Relaxed structures from a DFT study of Ag on As's site in As2Te3 (C2/m)

They can include metastable forms and reference structures, such as a clean host or a free molecule. Learned potentials proposed many of the starting structures, and made any amorphous part.

A periodic cell (AgAs39Te60, charge -2), relaxed in r2SCAN+rVV10:
100
Lattice="-14.6132 0 -0.0479 -6.4507 10.0542 -9.9761 -6.4507 -10.0542 -9.9761" pbc="T T T"
Te -14.808 0.008 -19.667
As -17.361 0.011 -18.589
Te -19.934 0.004 -17.126
Te -12.598 -2 -16.996
Te -12.598 2.016 -16.998
Te -16.416 -2.004 -16.66
Te -23.685 0.004 -16.684
Te -16.422 2.017 -16.668
As -18.843 -1.996 -15.595
As -18.848 2.011 -15.602
As -11.456 0.012 -15.471
As -11.449 -3.931 -15.421
As -11.453 3.95 -15.428
As -22.395 -2.034 -14.535
As -22.394 2.038 -14.535
As -15.136 -4.042 -14.432
As -15.062 -0.001 -14.369
As -15.117 4.028 -14.411
Te -10.213 -2.005 -13.453
Te -10.262 -6.053 -13.38
Te -17.566 -4.006 -13.384
Te -17.55 0.004 -13.425
Te -10.205 2.011 -13.449
Te -17.558 4.007 -13.382
Te -10.255 6.054 -13.375
Te -21.317 -4.018 -12.952
Te -21.339 0 -13.047
Te -21.307 4.018 -12.951
Te -14.049 -6.031 -12.905
Te -14.016 -2.012 -12.872
Te -14.008 2.01 -12.863
Te -14.041 6.025 -12.892
As -9.348 -8.052 -11.422
As -16.663 -6.017 -11.415
As -16.671 -2.018 -11.419
Ag -9.171 -0.001 -11.355
As -16.669 2.017 -11.411
As -16.661 6.009 -11.412
As -9.347 8.051 -11.419
As -9.274 -4.018 -11.347
As -9.269 4.023 -11.34
Te -19.206 -6.039 -10.356
Te -11.854 -3.997 -10.356
Te -19.219 -2.01 -10.392
Te -19.219 2.009 -10.393
Te -19.205 6.035 -10.354
Te -11.887 -8.035 -10.339
Te -11.913 0.002 -10.3
Te -11.847 4.002 -10.349
Te -11.882 8.033 -10.333
Te -15.684 -8.035 -9.711
Te -8.362 -6.05 -9.694
Te -15.708 -4.007 -9.691
Te -15.711 0.003 -9.665
Te -15.704 4.012 -9.688
Te -8.358 6.059 -9.687
Te -15.683 8.038 -9.709
Te -8.343 -2.107 -9.631
Te -8.342 2.109 -9.628
As -10.901 -1.965 -8.656
As -10.903 1.961 -8.659
As -18.24 -8.03 -8.599
As -10.913 -6.012 -8.589
As -18.301 -4.006 -8.595
As -18.255 0.003 -8.629
As -18.304 4.014 -8.588
As -10.91 6.027 -8.579
As -18.244 8.039 -8.598
Te -13.49 -6.027 -7.153
Te -6.206 -4.049 -7.08
Te -13.516 -2.015 -7.128
Te -6.265 -0.001 -7.136
Te -13.514 2.025 -7.122
Te -6.205 4.053 -7.082
Te -13.483 6.033 -7.143
Te -17.26 -6.003 -6.7
Te -17.34 -2.001 -6.704
Te -9.959 -0.003 -6.671
Te -17.342 1.998 -6.703
Te -17.262 6.007 -6.7
Te -9.983 -4.024 -6.634
Te -9.973 4.026 -6.622
As -12.426 -4.008 -5.614
As -5.183 -2.027 -5.623
As -12.413 0.005 -5.647
As -5.185 2.034 -5.623
As -12.417 4.016 -5.602
As -15.97 -4.021 -4.445
As -8.692 -2.022 -4.439
As -15.992 -0.003 -4.449
As -8.696 2.008 -4.444
As -15.976 4.017 -4.45
Te -11.131 -2.016 -3.412
Te -3.815 -0.001 -3.38
Te -11.134 2.012 -3.414
Te -14.895 -2.002 -2.934
Te -7.608 -0.006 -2.919
Te -14.897 2.002 -2.937
As -10.203 -0.007 -1.448
Te -12.742 0 -0.355

A periodic cell (AgAs39Te60), relaxed in r2SCAN+rVV10:
100
Lattice="-14.6132 0 -0.0479 -6.4507 10.0542 -9.9761 -6.4507 -10.0542 -9.9761" pbc="T T T"
Te -14.798 0.001 -19.655
As -17.336 0.003 -18.577
Te -12.629 -1.993 -17.057
Te -19.933 0.001 -17.119
Te -12.644 1.999 -17.078
Te -23.704 0.004 -16.665
Te -16.411 -2.008 -16.63
Te -16.412 2.013 -16.636
As -11.558 -4.019 -15.561
As -18.849 -1.993 -15.591
As -11.52 0.008 -15.551
As -18.85 2 -15.593
As -11.599 4.029 -15.586
As -15.087 -4.025 -14.385
As -22.295 -2.012 -14.441
As -22.291 2.011 -14.428
As -15.091 4.02 -14.383
As -15.027 0 -14.334
Te -17.507 -0.001 -13.381
Te -10.226 -6.005 -13.336
Te -17.526 -3.998 -13.349
Te -10.117 -1.919 -13.295
Te -10.101 1.921 -13.267
Te -17.529 3.994 -13.348
Te -10.224 5.992 -13.323
Te -21.146 0 -13.015
Te -14.008 -6.031 -12.869
Te -21.288 -4.012 -12.883
Te -21.277 4.012 -12.878
Te -14.011 6.022 -12.867
Te -13.992 -2.011 -12.825
Te -13.993 2.012 -12.826
As -9.325 -8.035 -11.392
As -16.632 -6.024 -11.416
As -16.622 -2.002 -11.4
Ag -9.344 0 -11.399
As -16.619 2.002 -11.396
As -16.631 6.019 -11.41
As -9.326 8.014 -11.39
As -9.302 -3.993 -11.343
As -9.287 3.998 -11.327
Te -11.857 -8.027 -10.31
Te -19.162 -6.023 -10.339
Te -11.856 -3.997 -10.315
Te -19.175 -2.007 -10.313
Te -19.172 2 -10.311
Te -11.846 3.994 -10.308
Te -19.161 6.017 -10.329
Te -11.857 8.019 -10.305
Te -12.059 0.002 -10.173
Te -15.658 -8.032 -9.679
Te -15.66 -4.014 -9.67
Te -15.656 4.017 -9.666
Te -15.653 8.036 -9.68
Te -8.342 -6.022 -9.635
Te -8.401 -1.967 -9.644
Te -15.677 0.002 -9.622
Te -8.382 1.975 -9.626
Te -8.332 6.034 -9.624
As -18.195 -8.049 -8.607
As -10.879 -6.021 -8.551
As -18.193 -4.012 -8.594
As -10.976 -1.959 -8.583
As -18.184 -0.002 -8.572
As -10.964 1.958 -8.576
As -18.192 4.009 -8.588
As -18.188 8.049 -8.6
As -10.873 6.027 -8.544
Te -13.486 -6.029 -7.105
Te -6.213 -4.005 -7.1
Te -13.509 -2.033 -7.06
Te -13.498 2.031 -7.067
Te -6.198 4.011 -7.076
Te -13.476 6.028 -7.106
Te -6.223 0.003 -7.025
Te -17.307 -6.047 -6.628
Te -9.958 -4.021 -6.608
Te -17.284 -2.017 -6.631
Te -9.986 -0.005 -6.613
Te -17.275 2.009 -6.628
Te -9.944 4.021 -6.606
Te -17.277 6.044 -6.635
As -12.4 -4.034 -5.571
As -5.12 -2.016 -5.556
As -12.418 -0.002 -5.569
As -12.392 4.031 -5.573
As -5.104 2.013 -5.541
As -15.939 -4.041 -4.408
As -8.644 -2.015 -4.395
As -15.947 -0.008 -4.413
As -8.645 2.005 -4.397
As -15.935 4.027 -4.411
Te -11.087 -2.02 -3.369
Te -11.088 2.011 -3.371
Te -3.779 -0.007 -3.349
Te -14.869 -2.024 -2.9
Te -7.561 -0.004 -2.872
Te -14.865 2.01 -2.902
As -10.166 -0.004 -1.433
Te -12.709 -0.008 -0.357

A periodic cell (AgAs39Te60, charge -1, atomic moments summing to 0.7 μB), relaxed in r2SCAN+rVV10:
100
Lattice="-14.6132 0 -0.0479 -6.4507 10.0542 -9.9761 -6.4507 -10.0542 -9.9761" pbc="T T T"
Te -14.841 0.004 -19.662
As -17.38 0.01 -18.596
Te -19.984 0.003 -17.127
Te -12.635 -2.016 -17.037
Te -12.638 2.019 -17.041
Te -16.45 -2.001 -16.672
Te -23.726 0 -16.699
Te -16.454 2.012 -16.677
As -18.884 -2.006 -15.622
As -18.887 2.021 -15.629
As -11.5 -3.96 -15.483
As -11.509 0.004 -15.515
As -11.511 3.97 -15.499
As -22.465 -2.059 -14.57
As -22.463 2.06 -14.569
As -15.137 -4.033 -14.43
As -15.095 0 -14.388
As -15.127 4.024 -14.417
Te -10.278 -2.033 -13.49
Te -10.27 2.036 -13.481
Te -10.274 -6.052 -13.384
Te -17.574 -4.005 -13.392
Te -17.562 0.002 -13.41
Te -17.57 4.005 -13.391
Te -10.267 6.048 -13.378
Te -21.351 -4.014 -12.975
Te -21.47 -0.001 -13.007
Te -21.344 4.012 -12.973
Te -14.058 -6.027 -12.912
Te -14.031 -2.005 -12.886
Te -14.027 2.004 -12.879
Te -14.053 6.021 -12.906
As -9.37 -8.057 -11.442
As -16.671 -6.019 -11.436
As -9.305 -4.036 -11.373
As -16.666 -2.014 -11.44
Ag -9.222 0.011 -11.439
As -16.666 2.013 -11.436
As -9.298 4.043 -11.36
As -16.668 6.011 -11.431
As -9.37 8.051 -11.439
Te -11.905 -8.039 -10.357
Te -19.216 -6.03 -10.38
Te -11.872 -3.999 -10.36
Te -19.216 -2.003 -10.402
Te -19.214 1.998 -10.401
Te -11.865 4.002 -10.352
Te -19.214 6.023 -10.378
Te -11.902 8.038 -10.353
Te -11.81 0.006 -10.331
Te -15.701 -8.039 -9.723
Te -8.383 -6.04 -9.71
Te -15.709 -4.013 -9.706
Te -8.358 -2.091 -9.664
Te -15.693 0.002 -9.689
Te -15.707 4.013 -9.704
Te -8.379 6.051 -9.703
Te -15.698 8.041 -9.72
Te -8.348 2.104 -9.648
As -18.256 -8.034 -8.63
As -10.935 -6.026 -8.612
As -18.295 -3.995 -8.634
As -10.887 -1.997 -8.631
As -18.238 0.002 -8.632
As -10.882 2.002 -8.627
As -18.297 4 -8.625
As -10.933 6.039 -8.604
As -18.257 8.034 -8.626
Te -13.518 -6.025 -7.176
Te -6.26 0 -7.177
Te -13.51 6.032 -7.168
Te -6.233 -4.025 -7.139
Te -13.527 -2.005 -7.144
Te -13.524 2.013 -7.136
Te -6.226 4.027 -7.13
Te -17.286 -6.006 -6.705
Te -17.348 -2.008 -6.712
Te -9.962 -0.002 -6.669
Te -17.346 2.003 -6.71
Te -17.28 6.005 -6.704
Te -10 -4.037 -6.647
Te -9.993 4.04 -6.637
As -5.199 -2.024 -5.658
As -5.194 2.028 -5.65
As -12.448 -4.007 -5.636
As -12.418 0.003 -5.647
As -12.441 4.014 -5.624
As -15.981 -4.011 -4.455
As -8.703 -2.023 -4.454
As -15.998 -0.004 -4.451
As -8.704 2.011 -4.456
As -15.987 4.007 -4.459
Te -11.142 -2.023 -3.425
Te -3.827 -0.003 -3.391
Te -11.144 2.018 -3.426
Te -14.908 -2.002 -2.935
Te -7.62 -0.006 -2.938
Te -14.912 1.998 -2.937
As -10.214 -0.008 -1.471
Te -12.756 -0.005 -0.376

A periodic cell (AgAs19Te30, charge -2), relaxed in r2SCAN+rVV10:
50
Lattice="-0.8559 0 9.9521 7.3066 -10.0542 0.0239 7.3066 10.0542 0.0239" pbc="T T T"
Te 5.355 -6.074 0.335
Te 5.346 6.115 0.343
Te 5.468 -2.195 0.402
Te 12.647 0.02 0.433
Te 5.463 2.237 0.406
As 2.899 -1.968 1.287
As 2.898 1.997 1.295
As 10.066 0.02 1.369
As 10.053 -3.978 1.46
As 10.066 4.019 1.454
Te 7.377 0.018 2.573
Te 7.508 -4.111 2.795
Te 7.508 4.151 2.79
Te 7.598 -8.012 2.962
Te 7.599 8.042 2.954
Te 10.83 -1.948 3.347
Te 3.853 0.014 3.293
Te 10.836 1.987 3.345
Te 3.813 -4.072 3.366
Te 3.806 4.11 3.365
As 8.326 -1.992 4.131
As 8.331 2.032 4.124
As 1.408 0.013 4.317
As 8.776 6.228 4.546
As 8.777 -6.203 4.556
As 5.026 -2.056 5.394
As 5.021 2.1 5.393
As 5.215 -6.035 5.69
As 5.218 6.066 5.698
As 12.686 0.014 5.868
Te 2.625 -2.017 6.47
Te 10.175 0.017 6.53
Te 2.62 2.045 6.471
Te 10.063 -3.934 6.594
Te 10.065 3.968 6.594
Te 6.112 0.019 6.775
Te 6.197 -3.96 7.023
Te 6.197 3.989 7.028
Te 6.293 -8.005 7.321
Te 6.292 8.034 7.326
As 3.616 -4.11 8.586
As 10.849 -1.957 8.608
As 10.85 1.99 8.6
As 3.613 4.151 8.595
Ag 4.344 0.021 8.809
Te 1.3 0.014 9.536
Te 8.363 -6.009 9.607
Te 8.303 -2 9.558
Te 8.302 2.043 9.559
Te 8.365 6.045 9.595

A periodic cell (AgAs39Te60, charge -2), relaxed in r2SCAN+rVV10:
100
Lattice="-14.6132 0 -0.0479 -6.4507 10.0542 -9.9761 -6.4507 -10.0542 -9.9761" pbc="T T T"
Te -14.779 -0.001 -19.692
As -17.347 0.015 -18.613
Te -19.907 0.011 -17.149
Te -12.554 -2 -17.027
Te -12.562 2.017 -17.028
Te -16.399 -2.005 -16.701
Te -23.659 -0.003 -16.719
Te -16.399 2.007 -16.702
As -18.813 -1.985 -15.62
As -18.814 2.016 -15.631
As -11.423 0.011 -15.512
As -11.4 3.949 -15.462
As -11.395 -3.921 -15.442
As -22.341 -2.039 -14.531
As -22.337 2.029 -14.534
As -15.1 -4.053 -14.45
As -15.004 -0.008 -14.37
As -15.071 4.02 -14.42
Te -10.165 -1.998 -13.481
Te -10.156 2.001 -13.474
Te -10.229 -6.045 -13.404
Te -17.521 -4.007 -13.402
Te -17.488 0.002 -13.44
Te -17.503 4.005 -13.396
Te -10.214 6.043 -13.394
Te -21.309 -0.006 -13.037
Te -21.263 4.003 -12.952
Te -14.011 -6.037 -12.927
Te -21.283 -4.021 -12.949
Te -13.976 -2.027 -12.889
Te -13.968 2.008 -12.872
Te -14 6.023 -12.914
As -9.306 -8.06 -11.433
As -16.621 -6.036 -11.441
As -9.244 -4.026 -11.355
As -16.625 -2.029 -11.431
Ag -9.193 -0.004 -11.389
As -16.618 2.011 -11.417
As -16.611 6.007 -11.429
As -9.309 8.037 -11.428
As -9.232 4.012 -11.344
Te -11.856 -8.032 -10.361
Te -19.168 -6.045 -10.389
Te -11.827 -4 -10.371
Te -19.173 -2.004 -10.401
Te -19.164 2.011 -10.391
Te -11.811 4.001 -10.371
Te -19.162 6.034 -10.381
Te -11.854 8.031 -10.351
Te -11.893 0.005 -10.313
Te -15.645 -8.038 -9.729
Te -8.327 -6.059 -9.714
Te -15.663 -4.021 -9.721
Te -15.667 -0.01 -9.684
Te -15.653 4.01 -9.704
Te -8.32 6.058 -9.699
Te -15.64 8.037 -9.727
Te -8.323 -2.102 -9.65
Te -8.312 2.096 -9.65
As -10.878 -1.967 -8.674
As -10.868 1.967 -8.681
As -18.213 -8.039 -8.63
As -10.886 -6.016 -8.606
As -18.258 -4.021 -8.623
As -18.218 0.011 -8.646
As -18.262 4.036 -8.608
As -10.883 6.034 -8.6
As -18.215 8.049 -8.631
Te -13.454 -6.023 -7.178
Te -13.486 -2.017 -7.164
Te -13.476 2.019 -7.158
Te -13.448 6.034 -7.163
Te -6.156 -4.053 -7.097
Te -6.215 0 -7.149
Te -6.149 4.057 -7.097
Te -17.218 -6.024 -6.737
Te -9.959 -4.024 -6.663
Te -17.298 -2.016 -6.721
Te -9.944 -0.006 -6.704
Te -17.295 2.005 -6.717
Te -9.952 4.026 -6.651
Te -17.219 6.02 -6.732
As -12.392 0.003 -5.689
As -12.394 -4.007 -5.645
As -5.131 -2.024 -5.646
As -5.128 2.036 -5.638
As -12.386 4.018 -5.635
As -15.933 -4.035 -4.45
As -15.982 -0.008 -4.48
As -8.646 1.994 -4.453
As -15.949 4.02 -4.464
As -8.647 -2.023 -4.448
Te -11.074 -2.023 -3.421
Te -3.789 -0.004 -3.4
Te -11.078 2.008 -3.43
Te -14.873 -2.006 -2.959
Te -14.878 2.001 -2.966
Te -7.562 -0.012 -2.929
As -10.158 -0.014 -1.473
Te -12.708 -0.004 -0.395

A periodic cell (AgAs39Te60, charge -2), relaxed in r2SCAN+rVV10:
100
Lattice="-14.6132 0 -0.0479 -6.4507 10.0542 -9.9761 -6.4507 -10.0542 -9.9761" pbc="T T T"
Te -14.801 0.005 -19.664
As -17.355 0.018 -18.595
Te -19.927 0.014 -17.143
Te -12.588 -1.997 -16.992
Te -12.592 2.022 -16.991
Te -16.417 -2.004 -16.672
Te -23.684 0 -16.694
Te -16.417 2.009 -16.677
As -18.841 -1.986 -15.618
As -18.843 2.022 -15.625
As -11.455 0.013 -15.488
As -11.427 -3.915 -15.409
As -11.428 3.949 -15.423
As -22.38 -2.047 -14.541
As -22.38 2.037 -14.545
As -15.141 -4.051 -14.428
As -15.058 -0.011 -14.367
As -15.112 4.019 -14.401
Te -10.188 -2.005 -13.456
Te -10.247 -6.058 -13.39
Te -17.566 -4.009 -13.383
Te -17.535 0.001 -13.424
Te -10.184 2.009 -13.447
Te -17.546 4.013 -13.383
Te -10.231 6.059 -13.377
Te -21.327 -0.007 -13.054
Te -21.311 -4.032 -12.95
Te -21.293 4.015 -12.954
Te -14.052 -6.037 -12.909
Te -14.024 -2.026 -12.875
Te -14.011 1.999 -12.861
Te -14.038 6.023 -12.896
As -9.329 -8.064 -11.421
As -16.663 -6.033 -11.421
As -9.264 -4.03 -11.356
As -16.671 -2.029 -11.427
As -16.664 2.004 -11.418
As -16.653 6.002 -11.413
As -9.33 8.047 -11.417
Ag -9.095 -0.006 -11.341
As -9.251 4.014 -11.345
Te -19.207 -6.055 -10.357
Te -11.846 -4 -10.356
Te -19.221 -2.007 -10.396
Te -19.212 2.01 -10.389
Te -11.83 4.004 -10.356
Te -19.201 6.045 -10.355
Te -11.87 -8.036 -10.345
Te -11.874 0.008 -10.315
Te -11.867 8.039 -10.339
Te -15.681 -8.041 -9.723
Te -8.347 -6.052 -9.701
Te -15.706 -4.016 -9.711
Te -15.699 -0.006 -9.683
Te -15.699 4.007 -9.704
Te -8.342 6.059 -9.69
Te -15.679 8.039 -9.719
Te -8.327 -2.124 -9.628
Te -8.32 2.117 -9.628
As -10.89 -1.957 -8.667
As -10.887 1.969 -8.669
As -18.236 -8.026 -8.603
As -10.9 -6.004 -8.6
As -18.3 -3.998 -8.606
As -18.247 0.015 -8.639
As -18.302 4.021 -8.593
As -10.898 6.035 -8.592
As -18.239 8.043 -8.603
Te -13.481 -6.018 -7.163
Te -13.501 -2.007 -7.151
Te -13.476 6.039 -7.154
Te -6.198 -4.054 -7.063
Te -6.25 0.002 -7.144
Te -13.496 2.023 -7.144
Te -6.191 4.069 -7.064
Te -17.251 -6.006 -6.712
Te -17.342 -2 -6.724
Te -9.948 -0.004 -6.685
Te -17.34 1.994 -6.72
Te -17.258 6.005 -6.71
Te -9.981 -4.022 -6.647
Te -9.97 4.03 -6.639
As -12.397 0.009 -5.671
As -12.421 -3.996 -5.633
As -5.171 -2.02 -5.637
As -5.171 2.04 -5.633
As -12.408 4.018 -5.627
As -15.949 -4.022 -4.439
As -8.688 -2.026 -4.434
As -15.968 -0.01 -4.436
As -8.687 1.998 -4.438
As -15.963 4.005 -4.449
Te -11.12 -2.014 -3.415
Te -3.792 -0.001 -3.389
Te -11.122 2.002 -3.42
Te -14.874 -2.007 -2.93
Te -7.606 -0.012 -2.922
Te -14.881 1.997 -2.935
As -10.202 -0.017 -1.452
Te -12.737 -0.002 -0.349

A periodic cell (AgAs19Te30), relaxed in r2SCAN+rVV10:
50
Lattice="-0.8559 0 9.9521 7.3066 -10.0542 0.0239 7.3066 10.0542 0.0239" pbc="T T T"
Te 5.429 2.074 0.347
Te 5.405 -6.061 0.401
Te 5.484 -2.094 0.396
Te 5.379 6.036 0.378
Te 12.754 -0.002 0.507
As 10.084 -3.939 1.428
As 10.211 -0.003 1.441
As 10.109 3.924 1.417
As 2.981 -2.061 1.483
As 2.928 2.045 1.458
Te 7.386 -0.007 2.579
Te 7.446 4.038 2.74
Te 7.469 -4.054 2.762
Te 7.613 8.023 2.93
Te 7.592 -8.029 2.955
Te 10.858 -1.978 3.434
Te 3.833 0.005 3.391
Te 3.794 4.114 3.449
Te 3.79 -4.106 3.47
Te 10.848 1.991 3.464
As 8.328 -1.989 4.158
As 8.314 1.982 4.156
As 1.362 0 4.358
As 8.684 -6.154 4.509
As 8.66 6.13 4.473
As 4.928 2.124 5.432
As 4.968 -2.109 5.472
As 5.319 -6.042 5.791
As 5.286 6.063 5.776
As 12.755 -0.008 5.892
Te 2.531 -2.1 6.509
Te 2.502 2.103 6.475
Te 10.264 0.004 6.632
Te 10.114 -3.925 6.672
Te 10.153 3.954 6.68
Te 6.232 -3.936 7.111
Te 5.748 0.001 7.073
Te 6.185 3.95 7.088
Te 6.369 -8.025 7.366
Te 6.359 8.007 7.368
Ag 3.521 -0.037 8.533
As 10.95 -1.978 8.622
As 10.969 1.981 8.613
As 3.601 4.125 8.616
As 3.654 -4.123 8.66
Te 8.39 -1.969 9.586
Te 8.404 1.994 9.579
Te 8.373 -6.016 9.681
Te 8.408 6.023 9.684
Te 1.141 -0.008 9.783

A periodic cell (AgAs19Te30), relaxed in r2SCAN+rVV10:
50
Lattice="-0.8559 0 9.9521 7.3066 -10.0542 0.0239 7.3066 10.0542 0.0239" pbc="T T T"
Te 5.365 2.033 0.283
Te 5.354 6.003 0.321
Te 5.436 -6.099 0.42
Te 5.554 -2.123 0.454
Te 12.728 -0.006 0.469
As 10.051 -3.965 1.402
As 10.186 0.009 1.42
As 2.867 1.998 1.435
As 10.151 3.922 1.384
As 3.027 -2.1 1.483
Te 7.388 -0.021 2.573
Te 7.421 4.038 2.676
Te 7.5 -4.073 2.786
Te 7.616 8.02 2.823
Te 7.583 -8.04 2.972
Te 3.74 -4.1 3.437
Te 10.895 -1.961 3.368
Te 3.81 0.001 3.371
Te 3.806 4.115 3.41
Te 10.825 2.011 3.482
As 8.375 -2.001 4.148
As 8.296 1.982 4.136
As 1.344 -0.026 4.327
As 8.582 6.062 4.34
As 8.717 -6.157 4.518
As 4.909 2.164 5.366
As 5.098 -2.075 5.586
As 5.23 6.094 5.731
As 5.408 -6.027 5.815
As 12.726 -0.006 5.857
Te 2.508 2.096 6.436
Te 10.051 -3.904 6.632
Te 2.661 -2.044 6.619
Te 10.238 0.019 6.616
Te 10.238 4.015 6.644
Te 6.135 3.979 7.032
Te 5.819 0.021 7.083
Te 6.326 -3.939 7.181
Te 6.325 8.01 7.321
Te 6.39 -8.055 7.356
As 3.521 4.123 8.539
As 10.921 -1.981 8.609
Ag 3.578 -0.1 8.562
As 10.968 1.984 8.583
As 3.738 -4.111 8.682
Te 8.407 2.03 9.533
Te 8.372 -1.944 9.589
Te 8.469 6.034 9.647
Te 8.321 -6.021 9.665
Te 1.133 -0.007 9.744

A periodic cell (AgAs19Te30), relaxed in r2SCAN+rVV10:
50
Lattice="-0.8559 0 9.9521 7.3066 -10.0542 0.0239 7.3066 10.0542 0.0239" pbc="T T T"
Te 5.515 -2.093 0.345
Te 5.499 2.121 0.345
Te 5.401 -6.059 0.38
Te 5.391 6.077 0.374
Te 12.758 0.01 0.485
As 10.079 -3.911 1.4
As 3.007 -2.046 1.423
As 10.214 0.013 1.439
As 2.992 2.076 1.427
As 10.095 3.935 1.403
Te 7.402 0.009 2.551
Te 7.458 -4.036 2.719
Te 7.456 4.053 2.715
Te 7.62 -8.016 2.899
Te 7.631 8.04 2.893
Te 3.826 -4.091 3.438
Te 10.84 -1.979 3.428
Te 3.869 0.015 3.362
Te 10.839 2.002 3.437
Te 3.815 4.124 3.432
As 8.308 -1.982 4.132
As 8.307 2.003 4.133
As 1.389 0.015 4.301
As 8.708 -6.168 4.484
As 8.715 6.193 4.475
As 5.003 -2.111 5.428
As 4.981 2.137 5.406
As 5.306 -6.053 5.742
As 5.309 6.085 5.743
As 12.773 0.005 5.862
Te 2.561 -2.08 6.468
Te 2.549 2.104 6.462
Te 10.282 0.01 6.608
Te 10.145 -3.923 6.656
Te 10.151 3.951 6.662
Te 5.821 0.015 7.013
Te 6.231 -3.959 7.069
Te 6.216 3.981 7.058
Te 6.363 -8.013 7.339
Te 6.365 8.03 7.348
Ag 3.641 0.006 8.527
As 3.662 -4.138 8.623
As 10.964 -1.962 8.605
As 10.969 1.986 8.597
As 3.643 4.167 8.609
Te 8.401 -1.953 9.565
Te 8.406 1.99 9.567
Te 8.403 -6.007 9.655
Te 1.23 0.012 9.727
Te 8.419 6.032 9.658

A periodic cell (AgAs19Te30, charge -1, atomic moments summing to 0.7 μB), relaxed in r2SCAN+rVV10 with forces of up to 0.10 eV/Å left:
50
Lattice="-0.8559 0 9.9521 7.3066 -10.0542 0.0239 7.3066 10.0542 0.0239" pbc="T T T"
Te 5.381 2.072 0.312
Te 5.388 -6.096 0.386
Te 5.468 -2.137 0.397
Te 5.356 6.043 0.351
Te 12.673 -0.015 0.481
As 2.942 -2.054 1.445
As 10.119 -0.01 1.397
As 2.86 1.999 1.405
As 10.095 3.935 1.411
As 10.057 -3.984 1.453
Te 7.346 -0.021 2.552
Te 7.445 4.061 2.726
Te 7.482 -4.101 2.77
Te 7.601 8.016 2.927
Te 7.58 -8.037 2.978
Te 3.827 -0.005 3.348
Te 3.771 -4.12 3.4
Te 10.83 -1.962 3.38
Te 10.813 1.969 3.423
Te 3.797 4.114 3.391
As 8.305 -2.006 4.131
As 8.286 1.972 4.118
As 1.383 -0.017 4.359
As 8.732 -6.183 4.532
As 8.671 6.115 4.452
As 4.969 2.109 5.417
As 5.025 -2.08 5.477
As 5.32 -6.054 5.791
As 5.246 6.066 5.752
As 12.725 -0.012 5.881
Te 2.54 2.072 6.444
Te 2.588 -2.078 6.506
Te 10.068 -3.923 6.617
Te 10.226 -0.001 6.588
Te 10.15 3.948 6.627
Te 5.846 0.007 7.002
Te 6.243 -3.945 7.108
Te 6.174 3.96 7.062
Te 6.353 -8.045 7.365
Te 6.324 8.005 7.351
As 3.65 -4.13 8.645
As 10.876 -1.991 8.611
Ag 3.608 -0.093 8.587
As 10.906 1.967 8.604
As 3.568 4.117 8.602
Te 8.348 2.009 9.536
Te 8.331 -1.985 9.563
Te 8.394 6.022 9.646
Te 8.337 -6.03 9.652
Te 1.087 -0.011 9.735

A periodic cell (AgAs39Te60, charge -1, atomic moments summing to 0.7 μB), relaxed in r2SCAN+rVV10:
100
Lattice="-14.6132 0 -0.0479 -6.4507 10.0542 -9.9761 -6.4507 -10.0542 -9.9761" pbc="T T T"
Te -14.825 0.006 -19.63
As -17.364 0.024 -18.567
Te -19.962 0.022 -17.091
Te -12.624 -2.016 -17.038
Te -12.618 2.028 -17.012
Te -23.725 -0.002 -16.685
Te -16.436 -1.997 -16.65
Te -16.43 2.005 -16.646
As -18.865 -1.994 -15.603
As -18.859 2.03 -15.596
As -11.516 -3.975 -15.506
As -11.502 0 -15.5
As -11.481 3.967 -15.452
As -22.464 2.055 -14.554
As -22.447 -2.063 -14.534
As -15.116 -4.032 -14.378
As -15.092 4.022 -14.369
As -15.059 -0.004 -14.328
Te -10.28 2.036 -13.486
Te -10.251 -2.023 -13.449
Te -17.524 0.004 -13.363
Te -17.528 4.01 -13.355
Te -10.257 6.065 -13.356
Te -10.257 -6.039 -13.341
Te -17.544 -3.995 -13.345
Te -21.477 0.003 -12.983
Te -21.345 4.009 -12.954
Te -14.045 -6.025 -12.867
Te -21.337 -4.019 -12.936
Te -14.032 6.032 -12.869
Te -14.005 -2.01 -12.833
Te -14.002 2.004 -12.824
As -9.356 -8.046 -11.409
As -16.652 -6.014 -11.393
As -16.639 -2.02 -11.389
Ag -9.237 -0.034 -11.425
As -16.642 2 -11.402
As -16.641 6.007 -11.405
As -9.354 8.054 -11.405
As -9.277 -4.038 -11.316
As -9.303 4.036 -11.347
Te -19.208 -6.027 -10.352
Te -19.194 -1.985 -10.369
Te -19.191 2.007 -10.368
Te -19.195 6.032 -10.36
Te -11.888 -8.026 -10.315
Te -11.852 -3.994 -10.305
Te -11.811 0.006 -10.288
Te -11.862 4.012 -10.318
Te -11.887 8.047 -10.317
Te -15.687 -8.038 -9.692
Te -8.363 -6.043 -9.675
Te -15.691 -4.016 -9.668
Te -8.369 2.066 -9.671
Te -15.687 4.019 -9.673
Te -8.371 6.033 -9.684
Te -15.681 8.047 -9.698
Te -8.33 -2.096 -9.613
Te -15.674 0.004 -9.648
As -18.248 -8.02 -8.598
As -10.917 -6.015 -8.569
As -18.298 -3.987 -8.599
As -10.865 -1.993 -8.586
As -18.226 0.012 -8.601
As -10.894 2.008 -8.607
As -18.27 4.011 -8.611
As -10.922 6.054 -8.573
As -18.244 8.042 -8.612
Te -13.489 -6.018 -7.133
Te -6.214 -4.014 -7.094
Te -13.501 -1.995 -7.101
Te -6.245 0.022 -7.142
Te -13.5 2.029 -7.091
Te -6.224 4.028 -7.115
Te -13.49 6.046 -7.13
Te -17.275 -6 -6.689
Te -17.341 -2 -6.69
Te -17.334 2.011 -6.683
Te -17.285 6.009 -6.686
Te -9.985 -4.028 -6.617
Te -9.951 0.011 -6.644
Te -9.974 4.049 -6.617
As -12.424 -3.994 -5.599
As -5.186 -2.013 -5.629
As -12.392 0.019 -5.613
As -5.178 2.038 -5.627
As -12.406 4.03 -5.59
As -15.97 -4.01 -4.422
As -8.684 -2.013 -4.412
As -15.973 -0.005 -4.405
As -8.686 2.019 -4.407
As -15.974 4.008 -4.416
Te -11.116 -2.015 -3.386
Te -3.8 0.007 -3.358
Te -11.122 2.026 -3.389
Te -14.895 -2.006 -2.899
Te -7.603 0.002 -2.9
Te -14.897 2.002 -2.897
As -10.191 -0.001 -1.434
Te -12.742 0.005 -0.344
